* orthorhombic PbGeC14 [Imm2, #44]: DFT (PBE) DOS within ~0.4 eV of EF 0.130 states/eV per atom
* tetragonal PdNaKH4 [I-4m2, #119], on the lattice of NaAgPdH4: DFT (PBE) mean nearest-neighbor separation 1.854 angstrom, mean K-site bond distance (CN = 8) 2.394 angstrom
* SnSi5Ge6 [Cm], +2.4% uniaxial strain along [100], other dimensions held: HSE06@PBE theoretical band-gap energy 0.7 eV
* trigonal NbTaCN [P3m1, #156], at 2.5 GPa: PW91 DOS within ~0.2 eV of EF 0.407 states/eV per atom, mean Fermi velocity ⟨vF⟩ 4.469 10⁵ m/s
* Al4As3Sb [R3m], at 2 GPa: r2SCAN meta-GGA hole effective mass (harmonic mean over directions) 0.281 m_0
* tetragonal MoW3O12 [I4mm, #107]: DFT-LDA a-axis length 7.495 angstrom, length of lattice vector c 7.776 angstrom, crystal density 6.382 g/cm³, mean nearest-neighbor separation 1.823 angstrom, shortest W–neighbor distance in the first coordination shell 1.756 angstrom, d_max from W to its first coordination shell 2.115 angstrom
* hexagonal sodium antimonide [P6_3/mmc, #194], on the lattice of Na3Bi: HSE06 hybrid DFT theoretical min. direct gap 0.918 eV [observed: Na3Sb (hexagonal, P63/mmc): band gap 1.1 eV (n-type photocathode)]
* trigonal Ga4TeSe3 [P3m1, #156], -1.2% uniaxial strain along [11-20]: PBE+D3(BJ) volume per atom 26 A^3/atom
* tetragonal Ti2CaSrO6 [P4/mmm, #123], at 7.5 GPa: PET-OMat-S (machine-learned potential) volume per atom 12 A^3/atom
* face-centered cubic elemental silver, +1.2% uniaxial strain along [110]: SCC-DFTB (tight binding) (remark: doubtful: the differences between the cells may be largely numerical noise or rounding) DOS within ~0.2 eV of EF 0.339 states/eV per atom, mean Fermi velocity ⟨vF⟩ 11.66 10⁵ m/s
* pretulite (scandium orthophosphate), +1% biaxial strain in the (001) plane: HSE06 hybrid DFT theoretical min. direct gap 6.962 eV
* hexagonal K3Cl2I [P-6m2, #187]: MACE-MPA-0 (machine-learned potential) compression modulus 17 GPa
* trigonal Ga4TeSeS2 [P3m1, #156], +1.6% biaxial strain in the (0001) plane, other dimensions held: HSE06@PBE theoretical min. direct gap 0.846 eV
* monoclinic Zr2HfCN2 [C2, #5], +2.4% uniaxial strain along [010]: DFT (PBE) a-axis length 5.622 angstrom, unit-cell parameter b 10.03 angstrom, length of lattice vector c 5.622 angstrom, crystal density 8.909 g/cm³, mean nearest-neighbor separation 2.286 angstrom, shortest N–neighbor distance in the first coordination shell 2.269 angstrom
* ε-SnCu3 [Pmmn, #59]: DFT (PBEsol) compression modulus 129 GPa [observed: bulk modulus 113.8 GPa (ultrasonic pulse-echo)]
* wurtzite magnesium telluride [P6_3mc, #186], +1.6% uniaxial strain along [0001]: DFT (PBE) (remark: without LO-TO splitting) highest Γ-point phonon frequency 253 cm⁻¹